Compound, Symmetry, System, Theory, Volume per atom [Å^3/atom], expt.
CaMn3O7, R-3, -, PBE+U, 12.8, -
O3-sodium chromium oxide, No. 166, -, GGA-PBEsol, 10.2, -
Si8C3Ge5, No. 8, under biaxial strain of +2.4% in the (001) plane, GGA-PBEsol, 16.9, -
Sn2NiCuAg4, No. 6, -, GGA-PBE, 17.5, -
wurtzite gallium monoarsenide, -, uniaxial strain ε = -1.5% along [11-20], GFN1-xTB (tight binding), 23.9, unstrained GaAs (F-43m): volume = 22.59 Å³/atom (diffraction)
zinc-blende cadmium monosulfide, No. 216, uniaxial strain ε = -1.5% along [001], r²SCAN, 25.4, unstrained CdS (F-43m): volume = 24.81 Å³/atom (diffraction)
AlGaP2, No. 156, -, r²SCAN, 20.6, -
niobium monophosphide, No. 109, -, PET-OMAD-S (machine-learned potential), 15.6, -
AlGa3In2As6, No. 8, -, GGA-PBEsol, 24.5, -
PtLi4, Im-3m, -, GGA-PBE, 19.7, -
ZnMg5O6, No. 12, uniaxial strain ε = -2.4% along [100], LDA, 9.1, -
Sn2CS, No. 194, -, GGA-PBEsol, 17.6, -
AlB5P6, No. 38, -, r2SCAN+rVV10, 17.5, -
gallium monophosphide, No. 166, under biaxial strain of -1.6% in the (10-10) plane, CHGNet 0.3.0 (machine-learned potential), 20.7, unstrained GaP (F-43m): volume = 20.24 Å³/atom (diffraction)
face-centered cubic elemental barium, -, -, LAK, 69.5, "Ba (Im-3m): volume = 62.50 Å³/atom (5 K, diffraction)"
ZnCdSe2, No. 115, -, GGA-PBEsol, 25.0, -
SnAuNi2, No. 63, uniaxial strain ε = -2.4% along [100], PET-MAD-S 1.6 (machine-learned potential), 14.4, -
FeB-type titanium monosilicide, No. 62, -, GGA-PBE, 15.0, -
W2NbMo2C5, No. 166, pressure: 10 GPa, MS2, 10.2, -
MoKCsF6, No. 216, -, LDA, 16.8, -
B4N3P, No. 166, -, PBE+D3(BJ), 10.9, -
Al3GaZn2O8, No. 8, under biaxial strain of -1.5% in the (010) plane, MACE-MPA-0 (machine-learned potential), 10.2, -
CuAl, No. 74, -, PET-MAD-S 1.6 (machine-learned potential), 13.3, CuAl (C2/m): volume = 14.03 Å³/atom (diffraction)
Pd2GeSi, P21, -, GGA-PBEsol, 14.9, -